DFT results

Q: What does r2SCAN+rVV10 give for Cs3Se5VZn (space group C2/m)?
A: The heat of formation is -1.20 eV atom⁻¹.

Q: What does HSE06 give for tetragonal double perovskite GaO6SbSr2?
A: The calculated bandgap is 3.24 eV.
In the lab, it shows a band gap of 3.83 eV (B-site ordered tetragonal double perovskite, powder, 300 K, diffuse reflectance).

Q: What does r²SCAN give for NaAc3CdO6 (space group R-3c) (elements: metals)?
A: The lowest E_f (antisite pair) is 0.39 eV.

Q: What does HSEsol give for Lu2P3N7 (space group P-421m)?
A: The heat of formation is -1.33 eV atom⁻¹.

Q: What does r²SCAN give for the (061) surface of Ir2CuB (space group Cmcm)?
A: The surface formation energy is 2.24 J/m^2.

Task: estimate the r²SCAN result for GaO4V (space group Immm).
Answer: crystallographic density Dx 4.55 g/cm^3 and E_coh per atom 5.42 eV atom⁻¹

Q: What does r2SCAN+rVV10 give for Co3CsInSn4 (space group P6/mmm)?
A: The cell volume per atom is 25.6 Å³ per atom.

Task: estimate the r2SCAN+rVV10 result for LiAl3As2S2 (space group Pmc21).
Answer: crystallographic density Dx 2.94 g/cm^3, energy relative to competing phases 27 meV per atom and E_coh per atom 4.15 eV atom⁻¹